Q: What does DFT-PBE give for the hafnium zirconate (010) surface [#59] (film thickness 3.6 Å)?
A: The ionization energy is 6.21 eV.

Q: What does RPBE give for the BeGeAs2 (11-20) surface [#160] (film thickness 3.9 Å)?
A: The ionization energy is 5.27 eV.

Q: What does PBE0@PBE give for the SiGe (001) surface [#12] (H-terminated 13.4 Å slab)?
A: The ionization energy is 5.40 eV.

Task: estimate the HSEsol result for the CdHgSeTe (11-20) surface [#156] (film thickness 9.1 Å).
Answer: ionization energy 5.90 eV

Task: estimate the PBE+D3(BJ) result for a freestanding sheet of Ga2TeSe [#160] (1-layer-thick film) (remark: doubtful).
Answer: ionization energy 5.05 eV

Q: What does DFT-PBE give for the (110) surface of sphalerite (zinc monosulfide) (film thickness 3.8 Å)?
A: The ionization energy is 6.13 eV.
Experimentally, the (110) surface of ZnS (F-43m) has an ionisation energy of 7.5 eV ((110) face, photoemission).

Q: What does DFT (r2SCAN) give for the (11-20) surface of SnGe3 [P3m1] (6.2 Å film, hydrogen-capped)?
A: The ionization energy is 5.12 eV.

Q: What does DFT-PBE give for the Na2LiNi3O6 (001) surface [#2] (film thickness 6.2 Å)?
A: The ionization energy is 3.17 eV.

Q: What does r²SCAN+rVV10 give for a freestanding sheet of LiBiCl2Br2 [#65] (2-layer)?
A: The ionization energy is 7.03 eV.

Q: What does MS2 give for the monoclinic zinc tungsten oxide (001) surface (film thickness 12.3 Å)?
A: The ionization energy is 7.85 eV.

Task: estimate the DFT-PBEsol result for a freestanding sheet of In3Al2GaS6 (remark: doubtful).
Answer: ionization energy 6.72 eV

Task: estimate the r²SCAN+D3(BJ)-ATM result for a film with its surfaces parallel to the (100) planes of SrCaTi2O6 (≈8-Å-thick layer).
Answer: ionization energy 6.35 eV

Task: estimate the DFT-PBE result for a neutral S-on-Te antisite (next to 3 Sb) in a sheet of GeSb2S2Te2 (28-atom cell) (remark: doubtful).
Answer: ionization energy 5.13 eV

Task: estimate the hybrid DFT (HSE06) result for a freestanding sheet of rucklidgeite (PbBi2Te4) (2-layer).
Answer: ionization energy 5.38 eV

Task: estimate the rSCAN result for the Al2NP (11-20) surface [#160] (film thickness 5.2 Å).
Answer: ionization energy 5.46 eV

Q: What does DFT (r2SCAN) give for the germanium(II) sulfide (11-20) surface [#160] (film thickness 15.0 Å)?
A: The ionization energy is 4.82 eV.
When GeS (orthorhombic layered, Pnma) is measured, the ionisation energy is 5.74 eV (XPS).

Task: estimate the HSE06@PBE result for a freestanding sheet of WMoS4 [#8] (1-layer-thick film).
Answer: ionization energy 5.98 eV

Task: estimate the rev-vdW-DF2 result for a film with its surfaces parallel to the (010) planes of PbGeO4 (~10 Å slab cut parallel to the {110} planes of the tetragonal parent structure).
Answer: ionization energy 7.32 eV

Task: estimate the DFT (r2SCAN) result for the CdZnS2 (11-20) surface [#156] (film thickness 7.9 Å).
Answer: ionization energy 6.38 eV

Q: What does DFT (LDA) give for the (110) surface of stishovite (silicon(IV) oxide) (film thickness 15.0 Å)?
A: The ionization energy is 8.22 eV.
As measured, SiO2 (amorphous) has an ionisation energy of 9.4 eV.

Q: What does hybrid DFT (HSE06) give for a freestanding sheet of GeBi2Te4 [#166] (2-layer)?
A: The ionization energy is 5.16 eV.

Task: estimate the DFT-PBE result for the InScAl2O6 (001) surface [#14] (film thickness 5.1 Å).
Answer: ionization energy 6.48 eV

Q: What does DFT-PBE give for the BaSrHf2O6 (100) surface [#121] (film thickness 8.8 Å)?
A: The ionization energy is 5.74 eV.

Task: estimate the revTPSS result for the rutile tin(IV) oxide (100) surface (film thickness 12.1 Å).
Answer: ionization energy 8.03 eV
When SnO2 (P42/mnm) is measured, the ionisation energy is 8.6 eV.

Q: What does DFT-PBEsol give for the antifluorite dimagnesium germanide (111) surface [#225] (film thickness 7.3 Å)?
A: The ionization energy is 3.41 eV.

Task: estimate the DFT-PBE result for the cubic dimagnesium stannide (111) surface (film thickness 15.7 Å).
Answer: ionization energy 3.35 eV

Q: What does hybrid DFT (HSE06) give for a freestanding sheet of BiSbSe2Te [#160] (1-layer-thick film) (remark: doubtful)?
A: The ionization energy is 5.97 eV.

Task: estimate the DFT (r2SCAN) result for the MgCdS2 (11-20) surface [#156] (film thickness 12.2 Å).
Answer: ionization energy 6.50 eV

Task: estimate the HSE06@PBE result for the 2H-zinc monoselenide (10-10) surface (film thickness 3.4 Å).
Answer: ionization energy 6.39 eV
As measured, ZnSe (F-43m) has an ionisation energy of 6.82 eV (vacuum-cleaved surface).

Task: estimate the PBE0@PBE result for a freestanding sheet of ZnSnS2 [#160] (2-layer) (remark: doubtful).
Answer: ionization energy 6.50 eV

Task: estimate the PBE0@PBE result for the SnGeO4 (010) surface [#65] (film thickness 9.8 Å).
Answer: ionization energy 8.90 eV

Task: estimate the DFT-PBEsol result for the CdZnO2 (11-20) surface [#160] (film thickness 10.1 Å).
Answer: ionization energy 5.74 eV